First-principles data

r2SCAN run on titanium(III) nitride [P-6m2, #187] finished: volume = 10 Å³/atom; vs measured: TiN (Fm-3m): volume 9.49 Å³/atom (diffraction)
PBEsol run on Pt3S2SeOTe2 [Cm, #8] finished: density = 9.517 g/cm³, mean distance to the nearest neighbour = 2.387 Å, lattice constant a = 19.08 Å, lattice constant b = 3.704 Å, lattice constant c = 4.935 Å, β of the conventional cell = 90.13 °